First-principles data

MgHgZn2Te4 [P3m1] was studied in DFT (r2SCAN), where its lowest optical phonon at the zone centre (negative if imaginary) equals 21.40 cm⁻¹.

Al4NAs3 [Amm2] ((010) plane strained biaxially by +2%) was studied in DFT (r2SCAN), where its volume equals 19.7 Å³ per atom.

Within hybrid DFT (HSE06), Zr4AuGa [I422] is found to have a calculated band gap of 0.00 eV.

CaCrMnP2 [I-4m2] ((100) plane strained biaxially by +3%) was studied in PET-OMat-S (machine-learned potential), where its volume equals 16.5 Å³ per atom.

Within DFT (r2SCAN), CdIn2SnO6 [R3] (+1.5% [1-100] uniaxial strain) is found to have a lattice constant a of 5.568 Å, a lattice constant c of 14.57 Å, a density of 7.169 g/cm³, a mean distance to the nearest neighbour of 2.104 Å, a shortest distance from Cd to its first shell of neighbours of 2.205 Å and a longest distance from Cd to its first shell of neighbours of 2.518 Å.

In the lab, ScSe (Fm-3m) shows a volume of 20.09 Å³/atom (diffraction). ScSe [P63/mmc] was studied in rSCAN, where its volume equals 20.3 Å³ per atom.

Ga2GeTe [I-42d] was studied in DFT-PBEsol, where its volume equals 26.3 Å³ per atom.

Within B1WC, Cs2NaFeCl6 double perovskite [Fm-3m] is found to have a magnetic moment of 0.50 μB per atom.

Within PBEsol on HSE06 bands+SOC, K2PtS2 [Immm] is found to have an electron mobility at 300 K (mean over directions) of 12.71 cm²/(V s).

Within HSEsol+SOC, Zn3CdSTe3 [Cm] is found to have an electron effective mass of 0.13 electron masses.

In the lab, ZrO2 (phase not stated) shows a band gap of 5.8 eV (gate oxide). rutile-type ZrO2 ((001) plane strained biaxially by +3%) was studied in HSE12s, where its calculated band gap equals 5.31 eV.

CdHgZn2Se4 [Cm] (+2% uniaxial strain along [100], other dimensions held) was studied in DFT-PBEsol, where its calculated smallest direct gap equals 0.225 eV.